{"formula": "orthorhombic WHfO4", "sg": "Cmmm", "case": "(001) plane strained biaxially by -2.4%", "xc": "DFT-LDA", "DOS near EF (about ±0.2 eV) [states/eV per atom]": 0.762}
{"formula": "monoclinic AlGa4PAs4", "sg": "Cm", "xc": "GGA-PBE", "average electron effective mass [m₀]": 0.05}
{"formula": "Cu2Co3", "sg": "P-3m1", "xc": "PW91", "DOS near EF (about ±0.2 eV) [states/eV per atom]": 1.322, "spin polarisation near the Fermi level [%]": -81.93, "maximum site-projected spin moment [Bohr magnetons]": 1.730}
{"formula": "W2V2Se3Te5", "sg": "P3m1", "case": "on the lattice of W2Mo2Se3Te5", "xc": "DFT-LDA", "DOS near EF (about ±0.4 eV) [states/eV per atom]": 0.440, "spin polarisation near the Fermi level [%]": -17.91, "maximum site-projected spin moment [Bohr magnetons]": 0.672}
{"formula": "rhombohedral RuCoSi4", "sg": "R-3m", "xc": "DFT-LDA", "DOS near EF (about ±0.2 eV) [states/eV per atom]": 0.358}
{"formula": "monoclinic ordered Cd0.5Hg0.5S", "sg": "Cm", "case": "under uniaxial strain of -1% in the [100] direction", "xc": "r²SCAN", "a-axis length [Å]": 15.27, "lattice parameter b [Å]": 4.201, "length of lattice vector c [Å]": 7.228, "crystallographic density Dx [g/cm^3]": 6.079, "mean nearest-neighbour (NN) spacing [Å]": 2.551, "shortest Cd–neighbor distance in the first coordination shell [Å]": 2.546}
{"formula": "monoclinic ordered ZnSe0.75Te0.25", "sg": "Cm", "xc": "DFT-LDA", "volume [Å³ per atom]": 23.0}
{"formula": "MnP-type NiSi", "sg": "Pnma", "case": "+2.4% strain along [001], no Poisson relaxation", "xc": "GGA-PBE", "DOS near EF (about ±0.2 eV) [states/eV per atom]": 0.312, "total energy per atom referenced to zero strain [meV per atom]": 4.837, "uniaxial stress σ (positive in tension) [GPa]": 5.115}
{"formula": "trigonal GeVCSn", "sg": "P3m1", "case": "in the GeTaCSn lattice", "xc": "GGA-PBE", "computed band gap [eV]": 0.00}
{"formula": "monoclinic SiBr4", "sg": "P2_1/c", "case": "under uniaxial strain of +1.5% in the [001] direction", "xc": "rev-vdW-DF2", "harmonic mean of the directional hole effective masses [m₀]": 2.360, "total energy per atom referenced to zero strain [meV per atom]": 0.052, "uniaxial stress σ (positive in tension) [GPa]": 0.164}
{"formula": "orthorhombic InGa3P3Sb", "sg": "Pmm2", "case": "under uniaxial strain of +1.2% in the [100] direction", "xc": "PBEsol+D3(BJ)", "DOS near EF (about ±0.2 eV) [states/eV per atom]": 0.016}
{"formula": "YNbSe4", "sg": "P-6m2", "xc": "DFT-LDA", "ΔEf [eV/atom]": -0.93}
{"formula": "trigonal HfTe2", "sg": "P-3m1", "xc": "PBE+D3(BJ)", "C13 [GPa]": 14.03, "C33 [GPa]": 55.65, "C44 [GPa]": 22.70, "Poisson's ratio νH in the Hill approximation": 0.188}
{"formula": "In2GaSe4", "case": "atomically thin sheet, biaxial strain ε∥ = +1.5%", "xc": "SevenNet-l3i5 (machine-learned potential)", "total energy per atom referenced to zero strain [meV per atom]": 2.366, "mean in-plane stress (σxx + σyy)/2 (negative in compression) [N/m]": 1.158}
{"formula": "hexagonal TlIn2", "sg": "P6/mmm", "case": "in the TlBi2 lattice", "xc": "revPBE", "DOS near EF (about ±0.2 eV) [states/eV per atom]": 0.567, "average Fermi velocity [10⁵ m/s]": 8.596}
{"formula": "orthorhombic Pb2SnTiO6", "sg": "Pmm2", "xc": "GGA-PBEsol", "ΔEf [eV/atom]": -1.93}
{"formula": "monoclinic In2Ga3Sb3N8", "sg": "Pm", "xc": "r²SCAN", "remark": "doubtful: the gap is so narrow that the bands may be inverted", "average electron effective mass [m₀]": 0.37}
{"formula": "1T-HfS2", "sg": "P-3m1", "xc": "GW (G0W0@PBE)", "computed band gap [eV]": 1.79, "lab value": "band gap 1.96 eV (1T octahedral layered)"}
{"formula": "FeCu3", "sg": "P4/mmm", "case": "+2.4% biaxial strain in the (001) plane", "xc": "GGA-PBEsol", "volume [Å³ per atom]": 11.6}
{"formula": "trigonal InScO3", "sg": "P3m1", "case": "(11-20)-plane biaxial strain: +2.4%, cell clamped out of plane", "xc": "HSE", "computed band gap [eV]": 3.32}
{"formula": "Eu2PtCu2Si5", "sg": "Ibam", "xc": "PBE+U", "total magnetic moment per atom [μ_B/atom]": 1.40}
{"formula": "monoclinic Ta6CN2", "sg": "C2/m", "case": "(001) plane strained biaxially by +2.4%", "xc": "r²SCAN", "volume [Å³ per atom]": 13.8}
{"formula": "ordered WTe0.5Se1.5", "case": "atomically thin sheet", "xc": "GGA-PBE", "average electron effective mass [m₀]": 0.41}
{"formula": "GdGa", "sg": "Cmcm", "case": "+1% biaxial strain in the (001) plane", "xc": "GGA-PBEsol", "a-axis length [Å]": 4.302, "lattice parameter b [Å]": 11.01, "length of lattice vector c [Å]": 4.051, "crystallographic density Dx [g/cm^3]": 7.858, "mean nearest-neighbour (NN) spacing [Å]": 2.816, "shortest Gd–neighbor distance in the first coordination shell [Å]": 3.050, "lab value": "GdGa (Cmcm): a = 4.339, b = 11.01, c = 4.106 Å (on the paper's own axes)"}